* ScAu4 (I4/m): vdW-DF-C09 calculated band gap 0.00 eV
* face-centered cubic iridium, shear strain of +6.75% between the [001] and [110] directions: GFN1-xTB (tight binding) strain energy 28.75 meV/atom, shear stress σ$_{s}$ 8.012 GPa
* akimotoite (magnesium metasilicate), at a pressure of 3 GPa: DFT (PBEsol) Voigt–Reuss–Hill shear modulus 130.9 GPa, E$_{Hill}$ 326.8 GPa, C11 455.9 GPa, C12 157.0 GPa, C13 92.38 GPa; vs experimental value: MgSiO3 (ilmenite structure, R-3) at ambient pressure: shear modulus 132 GPa (298 K, isotropic average), C13 70 GPa (298 K); MgSiO3 (ilmenite, R-3) at ambient pressure: C11 472 GPa (single crystal), C12 168 GPa (single crystal); MgSiO3 (phase not stated) at ambient pressure: Young's modulus 90 GPa (ceramic)
* orthorhombic OsS$_{2}$ (osmium disulfide) (No. 58), at the lattice parameters of FeS$_{2}$: DFT-LDA calculated band gap 0.21 eV; vs experimental value: unstrained OsS2 (pyrite, Pa-3): optical gap 2.0 eV (polycrystal)
* antifluorite lithium sulfide, (110)-plane biaxial strain: +3%: rev-vdW-DF2 softest optical mode frequency at q = 0 (negative if unstable) 279.6 cm⁻¹
* NaCl-type lutetium monosulfide: DFT (PBEsol) unit-cell edge length a 5.314 Å, ρ 9.163 g cm⁻³, mean NN distance 2.657 Å, mean bond length at the Lu site for 6-fold coordination 2.657 Å; vs experimental value: a = 5.356 Å (diffraction)
* cubic Al$_{2}$MoNi (No. 225): DFT (PBEsol) formation energy per atom -0.21 eV/atom
* tetragonal Co$_{2}$MoRu (No. 123): SevenNet-l3i5 (machine-learned potential) incompressibility 268 GPa